Calculated properties

delafossite CuInO2 (space group R-3m) by PBEsol -> unit cell dimension a 3.298 Å, c lattice constant 17.27 Å, D_calc 6.442 g/cm^3, mean nearest-neighbor separation 1.911 Å, minimum nearest-neighbour distance 1.823 Å [experiment: a = 3.292, c = 17.388 Å (diffraction)]
LuF3 (space group P-3m1), (11-20) surface, 7.7 Å film by LDA (remark: doubtful: it includes the strain energy of another functional's geometry) -> surface energy σ 0.59 J/m^2
Ni3Zn2Ga (space group P4/mmm), (110) face, 3.9 Å film by r2SCAN (remark: doubtful: it includes the strain energy of another functional's geometry) -> surface energy σ 1.66 J/m^2
Li2TaNbO6 (space group R-3), (11-20) face, 5.2 Å film by WC (remark: doubtful: the cells may differ in a second way, such as a distortion that only some of them made, so their differences needn't come from the stated change) -> ionization energy 6.62 eV
gamma-InSe, freestanding sheet, 3 layers by HSE06 -> theoretical minimum direct energy gap 1.516 eV [experiment: bulk InSe (rhombohedral, R3m): smallest direct gap 1.35 eV]
MoSi2-type HfPd2, (110) face, 9.7 Å film by PET-OMat-S (machine-learned potential) -> surface energy σ 1.44 J/m^2
orthorhombic tridymite (SiO2) (space group C222_1), (110) face, 8.7 Å film by PBEsol -> CBM depth below vacuum 3.15 eV [experiment: SiO2 (phase not stated): electron affinity 0.9 eV]
2H-AlP, neutral vacant P site (Va_P), 36-atom cell by LDA (remark: doubtful) -> theoretical maximum gap around the Fermi energy 1.135 eV [experiment: undoped AlP (F-43m): band gap 2.45 eV (300 K)]